C, two-dimensional crystal, uniaxially strained in-plane by +1%, normal to a shortest lattice vector, remaining dimensions unchanged by MACE-MPA-0 (machine-learned potential) -> strain energy per atom 2.341 meV per atom, uniaxial membrane stress (negative in compression) 2.878 N/m
NiFe2Co2 (#107) by PET-OMat-S (machine-learned potential) -> atomic volume 11 A^3/atom
ZnMgO2 (#8) by PBEsol (remark: doubtful: it includes the strain energy of another functional's geometry) -> formation energy -2.1 eV per atom
Nb2SrLi2O7 (#63) by HSE06@PBE (remark: doubtful: the cell may not be fully relaxed) -> computed minimum direct band gap 3.739 eV
GeSiS4 (#82) by LDA -> computed minimum direct band gap 2.461 eV
InSb (#123), Cmmm symmetry prior to relaxation by PBEsol -> average DOS within approximately ±0.2 eV of the Fermi level 0.532 states/eV per atom, ⟨vF⟩ 9.956 10⁵ m/s, total energy with respect to the P4/mmm structure 0.00 meV per atom
AlGa3B2N6 (#8), pressurized to 5 GPa by PBEsol -> atomic volume 9 A^3/atom
AlScO3 (#161), -1.2% strain applied along the [0001] axis by PBEsol -> atomic volume 10 A^3/atom [experiment: unstrained AlScO3 (Pnma): volume = 9.30 Å³/atom (293 K, diffraction)]
CuCo2 (#123) by revPBE -> net magnetization 1.2 μB/atom
TiGeO4 (P-421m) by PBEsol -> formation energy -2.4 eV per atom
AlGaN2 (#156), ε_biax = +1.5% in the (0001) plane by vdW-DF2 -> directionally averaged hole effective mass (harmonic mean) 0.625 m0
TiSnSe2Te2 (#156) by LDA (remark: doubtful: it relaxed to a cell whose proportions differ from the given one's by over 8%) -> formation energy -0.4 eV per atom
InAlGa2Y2N6 (#1), ordered, space group P1, 71% unlike pairs by PBEsol -> computed VBM–CBM gap 2.0 eV
romarchite (SnO), ε_biax = -1.6% in the (001) plane by revPBE+D3(BJ) -> average DOS within approximately ±0.2 eV of the Fermi level 0.065 states/eV per atom, strain energy per atom 4.816 meV per atom, mean in-plane stress σ∥ (positive = tensile) -2.700 GPa
AlGaTi2 (#25), -1.5% strain applied along the [100] axis by LDA -> unit-cell parameter a 2.721 Å, cell parameter along the b axis 5.527 Å, lattice parameter c 11.88 Å, D_calc 5.366 g/cc, average nearest-neighbor distance ⟨dNN⟩ 2.721 Å, minimum first-shell distance around Ti 2.721 Å
Al5CuRu2IrCo (#6) by revTPSS -> average DOS within approximately ±0.2 eV of the Fermi level 0.286 states/eV per atom, electron spin polarization in an energy window around EF 0.94 %, largest local magnetic moment (spin contribution) 0.372 μ_B